DFT (LDA) predicts that Sc₂S₂Se [#164] has a lowest zone-center optical phonon frequency (negative if imaginary) of -38.96 cm^-1.
In the lab, InP (F-43m) at ambient pressure shows a volume of 25.27 Å³/atom (diffraction). SevenNet-l3i5 (machine-learned potential) gives WZ InP (at 0.5 GPa) a mean atomic volume of 26.2 Å^3/atom.
DFT (LDA) gives In₅BP₆ [#8] a mean atomic volume of 22.0 Å^3/atom.
When Ag (Fm-3m) is measured, the volume is 16.87 Å³/atom (diffraction). SCC-DFTB (tight binding) predicts that 3C-Ag has a mean atomic volume of 19.3 Å^3/atom.
DFT-PBE predicts that VTaSi2 [Pmmm] has a bulk modulus K of 176 GPa.
vdW-DF-C09 gives TaWSe₂Te₂ [#187] (+0.8% uniaxial strain parallel to [11̄00]) a DOS near E_F (about ±0.2 eV) of 0.544 states/eV per atom.
GFN1-xTB (tight binding) gives alpha-Si₃N₄ [#159] (biaxially strained by +2.4% in the (0001) plane) (remark: doubtful) a harmonic mean of the directional hole effective masses of 2.565 m₀.
In experiments on PrAlGe (I41md), the ordered moment is 2.29 μB (for Pr, at 1.6 K, by neutron diffraction, on a powder). DFT-r2SCAN predicts that praseodymium aluminum germanide (PrAlGe) [#109] has a DOS near E_F (about ±0.2 eV) of 0.914 states/eV per atom, a spin polarisation in the vicinity of the Fermi level of 70.46 % and a maximum spin magnetic moment on a single atom of 2.027 μ_B.
DFT-PBEsol gives ordered Hf₀.₂₅Ti₀.₇₅Si₀.₅Ge₀.₅ [#6] (at 1.5 GPa) a largest Si–ligand distance in the first coordination shell of 2.907 Å and a (V − V_0)/V_0 of -0.994 %.
DFT (LDA) predicts that lithium copper oxide (Li₂CuO₂) [#15] (-0.5% uniaxial strain parallel to [100]) has a largest Cu–ligand distance in the first coordination shell of 1.816 Å.
DFT-PBEsol predicts that intermetallic HfTaReZn [#216] has an average band velocity magnitude at E_F of 2.957 10⁵ m/s.
PET-OMAD-S (machine-learned potential) gives ordered Ga₀.₅Al₀.₅BN₂ [#160] a lowest zone-center optical phonon frequency (negative if imaginary) of 130.1 cm^-1.
DFT-r2SCAN gives ordered Ta₀.₅Nb₀.₅N [#44] a mean atomic volume of 10.8 Å^3/atom.
DFT-PBE predicts that CsCl-type AuCs (at 2 GPa) has a harmonic mean of the directional hole effective masses of 0.145 m₀.
DFT-PBE predicts that InTl3C3 [P-6m2] has a DOS near E_F (about ±0.2 eV) of 0.193 states/eV per atom.
As measured, TiC (Fm-3m) has a C44 of 178 GPa (single crystal, 298 K), a Poisson's ratio of 0.19 (ceramic, 298 K, hot-pressed, pulse echo overlap), a longitudinal speed of sound of 10.09 km/s (ceramic, 96% dense, pulse-echo ultrasonic), a transverse speed of sound of 6.1 km/s (ceramic, 96% dense, pulse-echo ultrasonic) and a Debye temperature of 860 K (calorimetric). DFT-PBE gives rock-salt TiC an elastic stiffness coefficient c44 of 169.9 GPa, an isotropic Poisson ratio (VRH) of 0.212, an aggregate compressional wave velocity V_P of 10.08 km s⁻¹, a polycrystalline shear wave velocity of 6.093 km s⁻¹ and an elastic Debye temperature θ_D of 924.9 K.
PET-MAD-S 1.6 (machine-learned potential) predicts that indium aluminum arsenide (In₂AlAs₃) [#119] has a bulk modulus K of 61 GPa.
WC predicts that intermetallic CoAg [#123] has a DOS near E_F (about ±0.2 eV) of 1.096 states/eV per atom, a spin polarisation in the vicinity of the Fermi level of -71.68 % and a maximum spin magnetic moment on a single atom of 1.783 μ_B.
GFN1-xTB (tight binding) predicts that Ga3AlO6 [R3] (+3% biaxial strain in the (0001) plane, other dimensions held) has an E(ε) − E(0) of 19.39 meV atom⁻¹ and a mean in-plane stress (negative in compression) of 9.351 GPa.
In experiments on unstrained HgS (P3121), the highest zone-centre phonon is 342 cm⁻¹ (Raman and infrared spectroscopy). PET-OMat-S+D3(BJ) (machine-learned potential) predicts that cinnabar (HgS) [P3221] (-3% biaxial strain in the (0001) plane) (remark: without LO-TO splitting) has a highest-frequency Γ mode without LO–TO splitting of 316 cm^-1.
DFT-PBEsol predicts that a nanosheet of tungsten vanadium telluride (WVTe₄) has an electron work function of 4.90 eV.
DFT-PBEsol gives rhombohedral FeF3 [R-3c] a net magnetization of 0.00 μ_B/atom.
DFT-PBEsol predicts that a nanosheet of aluminum antimonide (AlSb) has a DOS near E_F (about ±0.2 eV) of 0.475 states/eV per atom.
DFT-r2SCAN predicts that B₂AlSb₃ [#44] (remark: without LO-TO splitting) has a highest-frequency Γ mode without LO–TO splitting of 565 cm^-1.
LDA (VWN) predicts that ordered GaSe₀.₅S₀.₅ [#164] has a calculated min. direct gap of 0.969 eV.
DFT-r2SCAN predicts that ordered In₀.₆Al₀.₄P₀.₈Sb₀.₂ [#1] (at the lattice parameters of In₃Al₂As₄Sb) (remark: without LO-TO splitting) has a highest-frequency Γ mode without LO–TO splitting of 383 cm^-1.
rSCAN gives intermetallic TiIrCo₂ [#123] (biaxially strained by +1% in the (110) plane) a DOS near E_F (about ±0.2 eV) of 0.990 states/eV per atom and an average band velocity magnitude at E_F of 3.124 10⁵ m/s.
DFT-PBEsol gives Sn2C3Si3 [Cm] (+2.25% uniaxial strain along [001], other dimensions held) a DOS near E_F (about ±0.2 eV) of 0.184 states/eV per atom, an E(ε) − E(0) of 5.563 meV atom⁻¹ and a stress along the uniaxial loading direction (positive for tension) of 4.973 GPa.
PET-MAD-S 1.6 (machine-learned potential) predicts that ordered BeCd₂Se₀.₅Te₂.₅ [#25] has a mean atomic volume of 29.6 Å^3/atom.
SevenNet-0+D3(BJ) (machine-learned potential) gives ordered SbTe₀.₅Se₀.₅ [#156] a bulk modulus K of 42 GPa.
PBE+U predicts that Eu2Rh3Pb5 [Cmc21] has a ΔH_f of -0.30 eV per atom.
DFT-PBE gives RuNiSi4 [P4/mmm] a mean atomic volume of 14.3 Å^3/atom.